## MnRu in P63/mmc
GGA-PBE results
average volume per atom: 13.1 Å³ per atom

## Fe1 Mn2 O6 Sb1 in R3, rhombohedral
r2SCAN+U results
average volume per atom: 11.3 Å³ per atom

## B1 C3 Sc1 in Pbam, orthorhombic
GGA-PBE results
average volume per atom: 8.9 Å³ per atom

## Pd1 Sn1 in Fm3̄m, cubic
r²SCAN results
average volume per atom: 20.7 Å³ per atom
observed: Pd1 Sn1 (Pnma): volume = 18.74 Å³/atom (diffraction)